Calculated properties

## Ga₁₆Y₇Sb [Amm2]
r2SCAN results
atomic volume: 21.1 Å3/atom

## Co₂ZnS₄ [Fd3̄m]
r2SCAN results
atomic volume: 15.7 Å3/atom

## TiO₂ [I4/m]
PBEsol results
atomic volume: 11.4 Å3/atom
experiment: TiO2 (P42/mnm): volume 10.40 Å³/atom (diffraction)

## SnMg₇Lu₂ [P4/mmm]
r2SCAN results
atomic volume: 23.7 Å3/atom

## AlHf₂B₆ [P6/mmm]
r2SCAN results
atomic volume: 9.4 Å3/atom

## Rh₂CrTe₄ [C2/m]
r2SCAN results
atomic volume: 23.4 Å3/atom

## Sr₂PI [R3̄m]
r2SCAN results
atomic volume: 34.8 Å3/atom

## HgCuZr [Pnma]
r2SCAN results
atomic volume: 18.1 Å3/atom

## BiSe [R3m]
r²SCAN+D4 results
atomic volume: 29.8 Å3/atom
experiment: BiSe (Fm-3m): volume 26.87 Å³/atom (diffraction)

## InMn₂N [P6₃/mmc]
r2SCAN results
atomic volume: 14.4 Å3/atom

## GaBi₈Ag₇Cs₁₆Br₄₈ [R3̄]
HSEsol results
atomic volume: 35.4 Å3/atom

## CsGaSb4Si2Se12 [I-42d]
r²SCAN+rVV10 results
atomic volume: 33.5 Å3/atom